## LiAuGa (P6_3/mmc, no. 194)
r2SCAN results
elastic shear modulus: 28 GPa
modulus of elasticity: 75 GPa

## LiZn12 (I4/mmm, no. 139)
a learned potential, quasi-harmonic to first order, on a structure that the potential relaxed and DFT didn't results
α_L (directional avg., 300 K, ML potential): 27.3 ×10⁻⁶ K⁻¹
mean Grüneisen constant at 300 K using a machine-learned force field: 2.13
(∂P/∂T)_V at 300 K from a machine-learned interatomic potential: 5.49 MPa/K
a-axis CTE at 300 K (MLIP): 29.9 ×10⁻⁶ K⁻¹
MLIP-predicted axial thermal expansion coefficient α_b at 300 K: 29.9 ×10⁻⁶ K⁻¹
linear thermal expansion coefficient α_c at 300 K calculated with a machine learning interatomic potential: 22.1 ×10⁻⁶ K⁻¹

## NaAlSi2P4 (I-4)
r2SCAN results
magnetization M: 0.00 μB/atom

## Sn2F (P-3m1, no. 164)
r2SCAN+rVV10 results
magnetization M: 0.00 μB/atom

## lithium magnesium germanate (Li2MgGeO4) (Pmn2_1, no. 31)
HSE06 results
calculated minimum direct band gap: 5.81 eV
experiment: band gap = 5.47 eV (orthorhombic Pmn2_1, powder, 300 K, diffuse reflectance spectroscopy)

## Zr2B2S (P6_3/mmc, no. 194)
PBEsol results
smallest principal value of the phonon-limited resistivity tensor at 300 K: 7.90 uOhm cm
ratio of the largest to the smallest principal resistivity: 2.29
electron-phonon resistivity at 77 K in the Ziman approximation: 0.63 uOhm cm
temperature coefficient of resistivity (TCR) due to electron-phonon scattering at 300 K: 0.46 % per K
Drude relaxation time at 300 K: 46.1 fs
ħω_p (PBEsol): 3.30 eV

## V5Mo7P4 (C2, no. 5)
r2SCAN results
formation energy from the elements: -0.51 eV per atom

## zinc-blende aluminum monophosphide (F-43m, no. 216)
r2SCAN results
static relative permittivity: 9.5
experiment: static permittivity = 9.83

## RhSbAs (P2_1/c, no. 14)
r2SCAN results
remark: without LO-TO splitting
top zone-centre optical mode: 273 cm⁻¹

## TaNbTe2I2 (C2/m, no. 12)
r2SCAN+rVV10 results
V/N: 29.0 Å3/atom

## lithium hexafluorotantalate (LiTaF6) (R-3, no. 148)
r2SCAN results
crystal density: 4.71 g/cm³
energy above the convex hull of competing phases: -75 meV/atom
cohesive energy: 5.34 eV per atom

## NaPd3H2 (Cmmm, no. 65)
linear response in PBEsol results
electron-phonon coupling parameter λ_el-ph: 0.38

## SnSb (P-3m1)
r2SCAN+rVV10 results
magnetization M: 0.00 μB/atom

## Cs2Ag3I7 (Pm, no. 6)
HSE06 results
calculated minimum direct band gap: 2.11 eV

## Sr2H3I (P-3m1, no. 164)
r2SCAN results
magnetization M: 0.00 μB/atom

## tungsten sulfide selenide (WSeS) (P-6m2, no. 187)
r2SCAN with spin-orbit coupling results
r2SCAN spin splitting at the valence band maximum: 418 meV
spin splitting at the bottom of the conduction band with the r2SCAN meta-GGA: 26 meV
ΔE_valley (VBM, r2SCAN): 418 meV